{"formula": "hexagonal LaPtTl", "sg": "P-62m", "xc": "DFT-r2SCAN", "volume [Å³ per atom]": 24.6}
{"formula": "tetragonal YbIrIn5", "sg": "P4/mmm", "xc": "DFT-r2SCAN", "volume [Å³ per atom]": 22.9, "experiment": "volume 22.57 Å³/atom (diffraction)"}
{"formula": "orthorhombic AgIn(SeO3)2", "sg": "Pnma", "xc": "DFT-r2SCAN", "volume [Å³ per atom]": 14.6}
{"formula": "tetragonal Pd5Ag2Te", "sg": "I4mm", "xc": "DFT-r2SCAN", "volume [Å³ per atom]": 16.6}
{"formula": "rhombohedral Sc4Pt2Ag", "sg": "R-3m", "xc": "DFT-r2SCAN", "volume [Å³ per atom]": 20.0}
{"formula": "NaCaPuF6", "sg": "P3", "xc": "DFT-r2SCAN", "volume [Å³ per atom]": 13.0}
{"formula": "SrNpO2(SeO3)2", "sg": "P-1", "xc": "DFT-r2SCAN", "volume [Å³ per atom]": 16.4}
{"formula": "orthorhombic Np2O2Cl4F", "sg": "Cmmm", "xc": "DFT-r2SCAN", "volume [Å³ per atom]": 23.6}